First-principles data

[LDA] TaPt₂ (Cmcm, no. 63), +1.5% shear strain between [001] and [100]: D(E) averaged from about 0.2 eV below to about 0.2 eV above EF = 0.414 states/eV per atom
[r²SCAN] B₂Ga₂Al₃As₇ (R3m, no. 160) (remark: without LO-TO splitting): maximum zone-center phonon frequency (no LO-TO splitting) = 634 cm^-1
[MACE-MPA-0 (machine-learned potential)] Y₃FeNi₂ (P4/mmm, no. 123): lowest ω_opt(Γ) (< 0 if imaginary) = 57.44 cm^-1
[HSE06] KLa₂NbO₆ (C2/m, no. 12), +1% biaxial strain in the (001) plane: theoretical lowest direct bandgap = 5.327 eV, energy difference ΔE with respect to the unstrained lattice = 1.890 meV/atom, average in-plane normal stress (+ tensile, − compressive) = 1.890 GPa
[PBEsol] CdZn3Te4 (P-4m2): E_f = -0.39 eV per atom
[MACE-MPA-0 (machine-learned potential)] In₃BP₄ (P-4m2, no. 115): lowest ω_opt(Γ) (< 0 if imaginary) = 55.59 cm^-1
[rev-vdW-DF2] epsilon-InSe (P-6m2, no. 187): theoretical Eg = 0.15 eV [experimental value: band gap 1.31 eV (4 K, near-band-edge photoluminescence peak)]
[HSE06] TiAu₂ (I4/mmm, no. 139), +2.4% uniaxial strain along [100]: net magnetic moment μ = 0.26 μ_B/atom
[PBEsol] Na8SeS3 (Pm-3m): VRH shear modulus G = 17.70 GPa, aggregate Young's modulus Y (VRH) = 44.09 GPa, highest zone-center phonon frequency of the computed cell = 249.5 cm^-1, enthalpy of mixing ΔH_mix from the Fm-3m end members Na₂S and Na₂Se = 3.251 meV/atom, polycrystalline Poisson's ratio ν (Hill average) = 0.246, longitudinal sound speed in the polycrystalline material = 4.985 km s⁻¹
[HSE06] CaZr2TeO8 (Cmmm), -1.5% biaxial strain in the (001) plane (remark: without LO-TO splitting): maximum zone-center phonon frequency (no LO-TO splitting) = 840 cm^-1
[r²SCAN] Ga₂AlNP₂ (I-4m2, no. 119): lowest ω_opt(Γ) (< 0 if imaginary) = 112.2 cm^-1, isotropic average of the lattice thermal conductivity tensor at 300 K = 27.51 W/m-K, phonon thermal conductivity κph in the plane normal to c at 300 K = 30.31 W/m-K, isotopically pure lattice thermal conductivity κ_pure at 300 K, averaged over x, y and z = 28.21 W/m-K
[PBEsol] LaIrGa5 (P4/mmm), on the lattice of LaCoGa5: lowest ω_opt(Γ) (< 0 if imaginary) = 80.17 cm^-1